When CsHfI3 [P6_3/mmc, No. 194] is calculated with HSE06, the calculated band gap is 0.00 eV.
When Al6Se5S [P3m1, No. 156] (at p = 0.5 GPa) is calculated with revPBE0, the calculated band gap is 2.66 eV.
We ran HSE06 on MgCd3Se4 [C2/m] and found that its calculated band gap is 0.67 eV.
When delta-TiH2 [Fm-3m] is calculated with PBEsol, the calculated band gap is 0.00 eV. Experimentally, it has a band gap of 0 eV (metallic, no gap).
We ran QSGW on rhombohedral Ba2BiSbO6 ((0001)-plane biaxial strain: +1%) and found that its calculated band gap is 3.80 eV.
When Au5NiSb [P4/mmm] (on the lattice of Au5NiAs) is calculated with r2SCAN, the calculated band gap is 0.00 eV.
We ran HSE06+D3 on C4H5N3O2 [P1, No. 1] and found that its calculated band gap is 3.39 eV.
When NaCuBi2O2Se2 [P-4m2, No. 115] is calculated with HSE06, the calculated band gap is 1.47 eV.
We ran rSCAN on SnAlF5 [Immm, No. 71] and found that its calculated band gap is 4.08 eV.
We ran vdW-DF2 on A15 Nb3Ir ((111)-plane biaxial strain: +1.2%) and found that its calculated band gap is 0.00 eV. Experiment gives unstrained Nb3Ir (A15, Pm-3n) a band gap of 0 eV (a metal, no gap).
We ran HSE06 on La4CoAg2 [C2/m, No. 12] (at p = 8 GPa) and found that its calculated band gap is 0.00 eV.
We ran PBEsol on LuCo2As2 [I4/mmm] and found that its calculated band gap is 0.00 eV.
We ran r2SCAN on C18H12 [C2/c, No. 15] (at p = 1.5 GPa) and found that its calculated band gap is 2.45 eV. Measurements on C18H12 (C2/c) at ambient pressure find an optical gap of 3.3 eV (20 K, transmission EELS).
We ran r2SCAN-L on Ta5Hf3 [P4/mmm, No. 123] and found that its calculated band gap is 0.00 eV.
We ran HSE06 on Hf4S6SeTe [P3m1, No. 156] and found that its calculated band gap is 0.00 eV.
When B2AsBi [R3m, No. 160] (-2% strain applied along the [11-20] axis) is calculated with HSE06, the calculated band gap is 0.56 eV.
We ran LDA on Ag2HgSiSe2Te2 [Fmm2, No. 42] and found that its calculated band gap is 0.00 eV.
When Rb2Al2PbSn [P4mm, No. 99] ([110]–[001] shear strain: +6.75%) is calculated with HSE06, the calculated band gap is 0.00 eV.
When KBaAs [P-62m, No. 189] is calculated with MN12-SX, the calculated band gap is 1.08 eV.
When Cu3Cd2AsO6 [C2/m, No. 12] is calculated with HSE12s, the calculated band gap is 1.71 eV.
When Pb2S3 [C2/c, No. 15] is calculated with M06-SX, the calculated band gap is 1.39 eV.
When TaCo2Ni [I-4m2, No. 119] ([100]–[001] shear strain: +3%) is calculated with PBEsol, the calculated band gap is 0.00 eV.
When C2N2Te [Cmce, No. 64] is calculated with DSH, the calculated band gap is 5.84 eV.
When MnPd2Ag [P4/mmm, No. 123] (at p = 16 GPa) is calculated with TASK, the calculated band gap is 0.00 eV.